Calculated properties

tetragonal RbMn2P2 in I4/mmm; DFT (r2SCAN); volume: 22 Å³ per atom
CaPd8Al4 in I4/mmm; DFT (PBE); volume: 16 Å³ per atom
tetragonal UMgSn in I4/mmm; DFT (PBE); volume: 26 Å³ per atom
trigonal Ti3Fe4P8 in P-3m1; r²SCAN+rVV10; volume: 15 Å³ per atom
cubic La3Cu3Bi4 in I-43d; DFT (PBE); volume: 26 Å³ per atom
trigonal SrGaSiH in P3m1; DFT (PBE); volume: 19 Å³ per atom; vs lab value: volume = 19.00 Å³/atom (diffraction)
hexagonal FeGe; DFT (r2SCAN); volume: 15 Å³ per atom; vs lab value: FeGe (P213): volume = 12.89 Å³/atom (diffraction)
orthorhombic MnCoB in Fmmm; DFT (PBE); volume: 9 Å³ per atom
cubic MnPtZn2 in Fm-3m; DFT (PBE); volume: 14 Å³ per atom
Au(IO3)2 in P21/c; DFT (r2SCAN); volume: 19 Å³ per atom
monoclinic CaGeB3 in P2/m; DFT (PBE); volume: 14 Å³ per atom
MgOsN2 in I-42d, no spin; DFT (r2SCAN); volume: 12 Å³ per atom
tetragonal Li2Se in P4/nmm; HSEsol; volume: 16 Å³ per atom; vs lab value: Li2Se (Fm-3m): volume = 18.05 Å³/atom (diffraction)
rhombohedral MoCrCN in R3m; DFT (r2SCAN); volume: 10 Å³ per atom
orthorhombic AlBO3 in Pbca; r²SCAN0; volume: 8 Å³ per atom; vs lab value: AlBO3 (R-3c): volume = 7.91 Å³/atom (diffraction)
NiMo2O6 in P21212; hybrid DFT (HSE06); volume: 11 Å³ per atom
Y8P3I8 in P2/m; r²SCAN+rVV10; volume: 32 Å³ per atom
monoclinic ordered YAs0.25P0.75 in C2/m; DFT (r2SCAN); volume: 23 Å³ per atom
MnOF in Pnma; r²SCAN+U; volume: 13 Å³ per atom
orthorhombic FePd2Te2 in Ibam; DFT (r2SCAN); volume: 22 Å³ per atom
trigonal Al2SiCN2 in P3m1; DFT (r2SCAN); volume: 10 Å³ per atom
rhombohedral CH3NH3SnI3 in R3m; DFT (r2SCAN); volume: 21 Å³ per atom
ScHfRh6Be in F-43m; DFT (r2SCAN); volume: 14 Å³ per atom
monoclinic Ra2LaBiO6 in C2/m; DFT (PBEsol); volume: 17 Å³ per atom